[PBEsol] PtSnTeSSe₂, neutral Se antisite on the Pt site in a sheet, supercell of 36 atoms: out-of-plane distance between the outermost atoms = 3.272 Å, mean outward displacement of first-shell atoms from the defect site = 0.150 Å, maximum host-atom displacement Δr_max = 0.204 Å
[r²SCAN+rVV10] Ge₂Sb₂Se₅ in P3̄m1: formation enthalpy = -0.23 eV/atom
[PBEsol] Fe₂BaP₂ in I4/mmm: average DOS within approximately ±0.2 eV of the Fermi level = 0.512 states/eV per atom
[PBE+D3(BJ)] ordered Mg₀.₅Zn₀.₅O in Pmma, Mn on the Zn site, on 1 of 8 sublattice sites (remark: doubtful): substitution energy = 0.30 eV
[r²SCAN+rVV10] In2Ga2Se3Te in Pm, sheet, 1 layer (remark: doubtful): ionization potential = 5.56 eV
[r²SCAN] Re2AlB2 in Cmmm, neutral C interstitial, 25-atom cell, from the pure elements (remark: doubtful): formation energy E_f = 3.38 eV
[LDA] Mo2S3Se in Pm, neutral Mo vacancy (next to 4 S and 2 Se), 36-atom cell: theoretical max. energy gap near E_F = 0.497 eV, theoretical highest occupied to lowest unoccupied eigenvalue gap = 0.123 eV [experimental value: Mo2S3Se (alloy, P63/mmc): optical gap 1.79 eV (1 layer, photoluminescence)]
[AM05] ZrSiTe (zirconium silicon telluride) in P4/nmm, neutral Zr vacancy, 24-atom cell, μ_i = μ_i(pure element) (remark: doubtful: it includes the strain energy of another functional's geometry): formation energy E_f = 4.31 eV
[PET-MAD-S 1.6 (machine-learned potential)] Nb₂TaN₃(101̄0) surface in R32, d_slab = 4.4 Å: surface energy = 3.32 J m-2
[PET-OMat-S (machine-learned potential)] ordered Sr₀.₅Ca₀.₅Zn₂P₂ in C2/m: formation enthalpy = -0.70 eV/atom
[LDA] Li₂N₂S₅O in C2: mean atomic volume = 14.6 Å³ per atom
[PBE+D3(BJ)] HfSeTe in P3m1: formation enthalpy = -1.07 eV/atom
[MACE-MPA-0 (machine-learned potential)] Ge5Sn in P3m1: mean atomic volume = 25.2 Å³ per atom
[PBE] Cd2TeSe in P-4m2: Debye characteristic temperature from elastic data = 169.7 K
[HSE06] HfS2, I substituting for S in a sheet, 1 in 24 (remark: doubtful): electron affinity χ = 4.85 eV
[MACE-MPA-0 (machine-learned potential)] bcc chromium(001) surface, d_slab = 9.8 Å: surface energy = 3.44 J m-2 [experimental value: Cr (Im-3m): mean surface energy 2.3 J/m² (at the melting point)]
[PBE+D3(BJ)] ordered Mg₂Sn₀.₅Si₀.₅O₄ in F4̄3m (remark: doubtful): harmonic mean of the directional hole effective masses = 3.402 m0
[PBE] ordered Sc₀.₅Al₀.₅N(010) surface in C2/m, d_slab = 4.5 Å: electron affinity χ = 3.39 eV
[vdW-DF-cx] MoNbSe₄ in Cm: average DOS within approximately ±0.2 eV of the Fermi level = 0.596 states/eV per atom
[mBJ] ScZnAlO4 in Imma: theoretical max. energy gap near E_F = 5.288 eV, theoretical highest occupied to lowest unoccupied eigenvalue gap = 5.288 eV
[PET-OMat-S (machine-learned potential)] BiTlSeTe(112̄0) surface in R3m, d_slab = 4.4 Å: surface energy = 0.17 J m-2
[RPBE] Cd₂BaP₂(101̄1) surface in P3̄m1, d_slab = 10.3 Å: ionization potential = 3.50 eV
[PBE] In₂CuLiSe₄ in I4̄, neutral Cu antisite on the In site (site 2 of 2), 32-atom cell, μ_i = μ_i(pure element): formation energy E_f = 1.76 eV
[PBE] Al₂RhRu₃Ti₂ in I4̄m2, neutral Ru antisite on the Rh site, supercell of 32 atoms: mean outward displacement of first-shell atoms from the defect site = -0.020 Å, maximum host-atom displacement Δr_max = 0.035 Å
[LDA] Al₂PtRh in P4/mmm: mean atomic volume = 13.5 Å³ per atom
[r²SCAN] CsAlO₂ (cesium aluminate) in Fd3̄m: theoretical max. energy gap near E_F = 5.563 eV, theoretical highest occupied to lowest unoccupied eigenvalue gap = 5.563 eV
[PBEsol] InNi₂La₂ in P4/mbm, neutral Ni antisite on the In site, 30-atom cell, μ_i = μ_i(pure element): formation energy E_f = 1.40 eV
[PBE] ordered Hf₀.₅Zr₀.₅N in I4₁/amd, neutral N vacancy, supercell of 32 atoms: mean outward displacement of first-shell atoms from the defect site = 0.024 Å, maximum host-atom displacement Δr_max = 0.044 Å
[PBEsol] rhombohedral barium titanate, neutral Ti vacancy, 35-atom cell, μ_i = μ_i(pure element): formation energy E_f = 14.43 eV
[PBEsol] Ga4Al2AsP5 in P1: harmonic mean of the directional hole effective masses = 0.294 m0, Ga₂AlP₃–Ga₂AlAs₃ mixing energy (Cc endmembers as reference) = 4.686 meV per atom
[MACE-MPA-0+D3(BJ) (machine-learned potential)] ordered WS₁.₇₅Se₀.₂₅ in P3m1, Cl on the S site (site 1 of 7), on 1 of 28 sublattice sites: substitution energy = 0.59 eV
[HSE06] ordered Ge₀.₁₂₅Si₀.₈₇₅C in P3m1: theoretical max. energy gap near E_F = 2.877 eV, theoretical highest occupied to lowest unoccupied eigenvalue gap = 2.877 eV